beta-MoGe2 [I4/mmm]; SevenNet-0 (machine-learned potential) (remark: without LO-TO splitting); highest phonon wavenumber at q = 0 (without LO–TO splitting) 212 cm⁻¹
CuNiZn2 [P4/mmm]; r²SCAN (remark: without LO-TO splitting); highest phonon wavenumber at q = 0 (without LO–TO splitting) 246 cm⁻¹
ordered Ga0.5Al0.5BP2 [Pm, monoclinic], -2.4% (100) biaxial strain; BLYP (remark: without LO-TO splitting); highest phonon wavenumber at q = 0 (without LO–TO splitting) 715 cm⁻¹
Au1 Sr1 Zn1 [Imma, orthorhombic]; PET-OMat-S (machine-learned potential) (remark: without LO-TO splitting); highest phonon wavenumber at q = 0 (without LO–TO splitting) 137 cm⁻¹
Cd1 Ga2 O6 Sn1 [P-3m1, trigonal]; SevenNet-l3i5+D3(BJ) (machine-learned potential) (remark: without LO-TO splitting); highest phonon wavenumber at q = 0 (without LO–TO splitting) 730 cm⁻¹
Cr5 Mo1 [C2/m, monoclinic]; HSE06 (remark: without LO-TO splitting); highest phonon wavenumber at q = 0 (without LO–TO splitting) 396 cm⁻¹
YScCS [P63mc]; PET-MAD-S 1.6 (machine-learned potential) (remark: without LO-TO splitting); highest phonon wavenumber at q = 0 (without LO–TO splitting) 584 cm⁻¹
Al2 Ga1 P1 Sb2 [P3m1, trigonal]; PET-OMAD-S (machine-learned potential) (remark: without LO-TO splitting); highest phonon wavenumber at q = 0 (without LO–TO splitting) 410 cm⁻¹
Cu1 La2 Pt1 [Amm2, orthorhombic]; HSE06 (remark: without LO-TO splitting); highest phonon wavenumber at q = 0 (without LO–TO splitting) 133 cm⁻¹
Al1 As1 H1 Na1 [P6_3mc, hexagonal]; PET-MAD-S 1.6 (machine-learned potential) (remark: without LO-TO splitting); highest phonon wavenumber at q = 0 (without LO–TO splitting) 1656 cm⁻¹
Ba2LaRuO6 [R-3], -2% uniaxial strain along [11-20]; HSE06 (remark: not the ground state; without LO-TO splitting); highest phonon wavenumber at q = 0 (without LO–TO splitting) 761 cm⁻¹
Nb3W3Ge2Si [P-62m]; MACE-MPA-0 (machine-learned potential) (remark: without LO-TO splitting); highest phonon wavenumber at q = 0 (without LO–TO splitting) 467 cm⁻¹
InBiSe2 [R3m]; PET-OMAD-S (machine-learned potential) (remark: without LO-TO splitting); highest phonon wavenumber at q = 0 (without LO–TO splitting) 139 cm⁻¹
SrO [Pm-3m]; PBEsol (remark: without LO-TO splitting); highest phonon wavenumber at q = 0 (without LO–TO splitting) 114 cm⁻¹; vs measured: SrO (Fm-3m): highest zone-centre phonon 227 cm⁻¹ (infrared dielectric response)
Ba2 F1 H1 I2 [P-4m2, tetragonal]; PET-MAD-S 1.6+D3(BJ) (machine-learned potential) (remark: without LO-TO splitting); highest phonon wavenumber at q = 0 (without LO–TO splitting) 765 cm⁻¹
1T-VS2 [P-3m1, trigonal], uniaxial strain ∥ [11-20]: +2.4%; rVV10 (remark: without LO-TO splitting); highest phonon wavenumber at q = 0 (without LO–TO splitting) 383 cm⁻¹; vs measured: unstrained VS2 (P-3m1): highest zone-centre phonon 390 cm⁻¹ (powder, 5 K, far-infrared absorption in a CsI pellet)
SnGe2Pb5 [R3m]; SevenNet-l3i5 (machine-learned potential) (remark: doubtful: it relaxed to a cell whose proportions differ from the given one's by over 8%; without LO-TO splitting); highest phonon wavenumber at q = 0 (without LO–TO splitting) 225 cm⁻¹
C4 Mo1 Ta2 V1 [Pmm2, orthorhombic]; PBEsol (remark: without LO-TO splitting); highest phonon wavenumber at q = 0 (without LO–TO splitting) 724 cm⁻¹
Ca1 La1 Y1 Zn1 [I4/mmm, tetragonal]; PET-OMat-S (machine-learned potential) (remark: without LO-TO splitting); highest phonon wavenumber at q = 0 (without LO–TO splitting) 164 cm⁻¹
MgPd2Sn [Fm-3m]; r²SCAN (remark: without LO-TO splitting); highest phonon wavenumber at q = 0 (without LO–TO splitting) 242 cm⁻¹
Ca2Pd2Li [Immm]; PBEsol (remark: without LO-TO splitting); highest phonon wavenumber at q = 0 (without LO–TO splitting) 403 cm⁻¹
ordered Ge0.6Sn0.4Se0.2Te0.8 [I4mm, tetragonal]; r²SCAN (remark: without LO-TO splitting); highest phonon wavenumber at q = 0 (without LO–TO splitting) 182 cm⁻¹
Al1 Ni6 Zr1 [P4/mmm, tetragonal], under 4 GPa; EAM (force field) (remark: without LO-TO splitting); highest phonon wavenumber at q = 0 (without LO–TO splitting) 342 cm⁻¹
ordered Mg0.25Cd0.5Zn0.25Se [R3m, rhombohedral], lattice fixed to that of MgCd2ZnS4; HSE06 (remark: without LO-TO splitting); highest phonon wavenumber at q = 0 (without LO–TO splitting) 364 cm⁻¹
F6 Rb1 Ta1 [Fm-3m, cubic]; PBEsol (remark: without LO-TO splitting); highest phonon wavenumber at q = 0 (without LO–TO splitting) 685 cm⁻¹
Al1 B2 O6 Sr1 [R-3, rhombohedral]; PBEsol (remark: without LO-TO splitting); highest phonon wavenumber at q = 0 (without LO–TO splitting) 1223 cm⁻¹
Hg1 Pb1 Se2 [R3m, rhombohedral]; LDA (remark: without LO-TO splitting); highest phonon wavenumber at q = 0 (without LO–TO splitting) 179 cm⁻¹
Bi1 Na2 O6 Ta1 [R3, rhombohedral], under 4 GPa; PBEsol (remark: without LO-TO splitting); highest phonon wavenumber at q = 0 (without LO–TO splitting) 829 cm⁻¹
Al1 Cu4 W1 [Cmmm, orthorhombic]; PBEsol (remark: without LO-TO splitting); highest phonon wavenumber at q = 0 (without LO–TO splitting) 357 cm⁻¹
Li2InAlS2Se2 [P1]; PBEsol (remark: without LO-TO splitting); highest phonon wavenumber at q = 0 (without LO–TO splitting) 421 cm⁻¹
Au1 C1 Mn1 Sc2 [P4/mmm, tetragonal], under 4 GPa; r²SCAN (remark: not the ground state; without LO-TO splitting); highest phonon wavenumber at q = 0 (without LO–TO splitting) 672 cm⁻¹
Ag1 S1 Se1 Y1 [R-3m, rhombohedral]; PBEsol (remark: without LO-TO splitting); highest phonon wavenumber at q = 0 (without LO–TO splitting) 297 cm⁻¹